DFT results

| Crystal | Space group | System | measured | Method | Result |
|---|---|---|---|---|---|
| Y-211 (CuY2BaO5) | - | - | volume 13.64 Å³/atom (293 K, diffraction) | r2SCAN | volume 13.7 Å^3/atom |
| Ti5Si3 | #193 | - | a = 7.42, c = 5.15 Å (hexagonal, reaction product grain in brazed joint, slight oxygen content, electron diffraction) | HSE06+D3 | a 7.294 angstrom; length of lattice vector c 4.989 angstrom |
| Na2SrGeS4 | R3c | - | optical gap 3.8 eV (at an unstated temperature, from the absorption edge) | r²SCANh | computed bandgap energy 3.87 eV |
| Tl3AsS4 fangite | - | - | - | vdW-DF3-opt2 | heat of formation -0.31 eV per atom |
| skutterudite Fe4CeP12 | - | - | - | revPBE | spin magnetic moment μ_S on the cerium atom 0.00 Bohr magnetons |
| KH3Se2O6 | #60 | cell and ions relaxed in r2SCAN+rVV10 | optical gap 4.9 eV (single crystal, 298 K, approximate value, optical absorption edge) | G0W0 and the Bethe-Salpeter equation, for the lowest exciton, which may be dark or indirect | computed optical energy gap 6.03 eV |
| alpha-SnSe | - | cell and ions relaxed in r2SCAN+rVV10 | cohesive energy 619 kJ/mol (heats of formation) | diffusion Monte Carlo | cohesive energy 3.44 eV per atom |
| orpiment (As2S3) | - | - | volume 23.38 Å³/atom (diffraction) | r²SCAN0 | volume 26.0 Å^3/atom |